Calculations on TaCu3 [Pmmn, No. 59] with BEEF-vdW yield a formation energy of 0.14 eV atom⁻¹.

Experiment gives RuSi2 (phase not stated) a formation enthalpy of -16 kcal/mol (298 K). Calculations on RuSi2 [Immm, No. 71] with r2SCAN yield a formation energy of -0.34 eV atom⁻¹.

With LDA, we obtain for Fe6InGaB [P-6, No. 174] (ferromagnetic) (remark: doubtful: it includes the strain energy of another functional's geometry) a formation energy of -0.01 eV atom⁻¹.

Calculations on YRu2GeC [Cmcm, No. 63] with HSE06 yield a formation energy of -0.62 eV atom⁻¹.

With MACE-MPA-0 (machine-learned potential), we obtain for Ga2Ge2O7 [C2/c] a formation energy of -1.89 eV atom⁻¹.

When VPt3 (I4/mmm) is measured, the formation enthalpy is -110 kJ/mol (direct synthesis calorimetry at 1473 K). Calculations on VPt3 [Pmmn] with r2SCAN+rVV10 yield a formation energy of -0.49 eV atom⁻¹.

Calculations on VRu2Ga [P42/mmc] with PET-MAD-S 1.6 (machine-learned potential) yield a formation energy of -0.46 eV atom⁻¹.

With PET-OMat-S (machine-learned potential), we obtain for ErB2C [Pmma, No. 51] a formation energy of -0.50 eV atom⁻¹.

Calculations on Ca2CrRh3 [R-3m, No. 166] with r2SCAN (remark: doubtful: it includes the strain energy of another functional's geometry) yield a formation energy of -0.33 eV atom⁻¹.

Calculations on C5H10F6N2O4S2 [P2_1/c, No. 14] with vdW-DF-cx (remark: doubtful: it includes the strain energy of another functional's geometry) yield a formation energy of -0.77 eV atom⁻¹.

Calculations on Ca2ZnO3 [P-3m1, No. 164] with vdW-DF-C09 yield a formation energy of -2.72 eV atom⁻¹.

Calculations on ordered Sn0.5Si0.5As [I-42d, No. 122] with AM05 yield a formation energy of 0.09 eV atom⁻¹.

With LDA, we obtain for Au2In2Bi [P-3m1, No. 164] (remark: doubtful: it includes the strain energy of another functional's geometry) a formation energy of -0.04 eV atom⁻¹.

With PBEsol, we obtain for Ta2Ir5Fe [Amm2] a formation energy of -0.57 eV atom⁻¹.

With SevenNet-l3i5 (machine-learned potential), we obtain for ZnRhCl6 [R-3, No. 148] a formation energy of -0.65 eV atom⁻¹.

Calculations on Ba2InBi5 [I4mm, No. 107] with PBEsol yield a formation energy of -0.52 eV atom⁻¹.